Simulation summary

Task: estimate the SevenNet-0 (machine-learned potential) result for half-Heusler YNiBi.
Answer: volume 23 Å³/atom

Q: What does PET-OMat-S (machine-learned potential) give for V6PtSi [Pm-3] (-2.25% biaxial strain in the (001) plane) (remark: without LO-TO splitting)?
A: The top optical phonon is 356 cm-1.

Q: What does PET-MAD-S 1.6 (machine-learned potential) give for trigonal TiNb3Al2C2 [P3m1, #156] (-1.2% biaxial strain in the (0001) plane)?
A: The energy relative to the unstrained cell is 4.083 meV/atom and the mean in-plane stress, positive in tension is -3.903 GPa.

Task: estimate the PBE+D3(BJ) result for NbW2MoS8 [Pmm2] (+1% biaxial strain in the (010) plane).
Answer: volume 18 Å³/atom

Q: What does r²SCAN give for orthorhombic TaTi3Si4 [Pmmm, #47] (+0.8% biaxial strain in the (001) plane)?
A: The longest distance from Ti to its first shell of neighbours is 2.919 Å and the strain normal to the (001) plane is -0.765 %.

Q: What does r²SCAN give for TaVCo6 [P-6m2]?
A: The volume is 11 Å³/atom.

Task: estimate the GGA-PBEsol result for SnGeS4 [Cmmm].
Answer: calculated band gap 0.0 eV

Task: estimate the GGA-PBEsol result for a two-dimensional crystal of GaTe (+1.2% biaxial strain in its plane).
Answer: energy relative to the unstrained cell 2.149 meV/atom and mean in-plane stress, positive in tension 0.875 N/m

Q: What does WC give for Zn3PBi [Pmm2] (+1.6% biaxial strain in the (001) plane)?
A: The density of states within about 0.2 eV of the Fermi level is 0.227 states/eV per atom and the mean in-plane stress, positive in tension is 0.706 GPa.

Q: What does rVV10 give for trigonal PbGeSe3 [P3m1, #156]?
A: The calculated band gap is 0.0 eV.

In experiments on unstrained CuFe (alloy, Fm-3m), the saturation moment per atom is 1.162 μB (0 K, saturation magnetization).
Q: What does SCAN give for CuFe [P-6m2] (on the lattice of NiFe)?
A: The net moment is 1.4 μB/atom.

Task: estimate the PBE+U result for orthorhombic KGeVO4 [Pna21, #33].
Answer: largest spin moment on one atom 1.880 μB

Q: What does HSE give for Cs2LiVS4 [Fddd]?
A: The calculated smallest direct gap is 2.649 eV.

Task: estimate the HSE06@PBE result for a two-dimensional crystal of WMoO6 (-0.8% biaxial strain in its plane).
Answer: calculated band gap 2.7 eV

Task: estimate the GW (G₀W₀@PBE) result for HfSnO4 [P-4m2].
Answer: calculated band gap 3.2 eV

Q: What does GGA-PBE give for cubic BaCd [Pm-3m, #221]?
A: The energy of formation is -0.3 eV/atom.